Calculated properties

| Compound | Symmetry | Method | Remark | Result | measured |
|---|---|---|---|---|---|
| Cu2Al2SeS3 | Pm | HSE06 | - | theoretical E_g (direct) 2.77 eV | - |
| CuNb3Ru2Sn3 | No. 9 | HSE06 | - | theoretical E_g (direct) 0.95 eV | - |
| NaBaSb | Pnma | HSE06 | - | theoretical E_g (direct) 1.38 eV | - |
| KNa2TaTe4 | No. 121 | HSE06 | - | theoretical E_g (direct) 1.44 eV | - |
| MnIBr | P2/m | r2SCAN+rVV10 | - | theoretical E_g (direct) 2.21 eV | - |
| AlCuSiTe4 | No. 82 | HSE06 | - | theoretical E_g (direct) 1.29 eV | - |
| Na2O10Sc2Si3 | No. 2 | HSE06 | - | theoretical E_g (direct) 6.44 eV | - |
| SmAlO3 | Imma | r2SCAN | 4f levels left out | theoretical E_g (direct) 4.56 eV | - |
| indium zinc sulfide (ZnIn2S4) | No. 11 | HSE06 | - | theoretical E_g (direct) 2.49 eV | ZnIn2S4 (hexagonal, P63mc): band gap = 2.5 eV (powder, 300 K, UV-Vis diffuse reflectance) |
| cubic perovskite CaH3K | - | HSE06 | - | theoretical E_g (direct) 4.51 eV | - |
| HgO7S2 | No. 15 | HSE06+D3 | - | theoretical E_g (direct) 4.04 eV; theoretical density 4.28 g/cm^3; energy relative to competing phases 73 meV atom⁻¹ | - |
| BeB2S4 | I-4 | HSE06 | - | theoretical E_g (direct) 3.30 eV | - |